DFT results

Ca3GeN in Pm-3m, No. 221, Pb_Ge, substitution level 1/8 by r²SCAN → density of states within about 0.4 eV of the Fermi level 0.625 states/eV per atom
Ta5Se2, ultrathin sheet by AM05 → work function 3.8 eV
Ga4BiSb3S8 in R-3m, No. 166 by PET-OMat-S (machine-learned potential) → energy of formation -0.3 eV per atom
Cu2HgGeS2Te2 in Fmm2, No. 42, Zn_Cu, substitution level 1/8 by GGA-PBEsol → density of states within about 0.4 eV of the Fermi level 0.167 states/eV per atom
Cs2SnBr4I2 (100) surface in I4/mmm, No. 139, 11.9 Å thick by HSE → computed smallest direct gap 2.193 eV [observed: Cs2SnBr4I2 (alloy, Fm-3m): band gap 1.63 eV (film, from diffuse reflectance spectra)]
Pt6Cu5Sb, (001)-oriented slab, with a thickness of about 12 Å, orientation given in the ordered crystal's own axes by GGA-PBEsol → density of states within about 0.2 eV of the Fermi level 0.478 states/eV per atom
diamond cubic silicon (311) surface in Fd-3m, No. 227, 13.1-Å-thick slab passivated with hydrogen by N12 → electron affinity 3.5 eV
SrPd2As3P in Imm2 by r²SCAN (remark: doubtful: the cell and its end members may not have kept one structure) → energy of mixing from SrPd2P4 and SrPd2As4 in the I4/mmm structure 14.33 meV/atom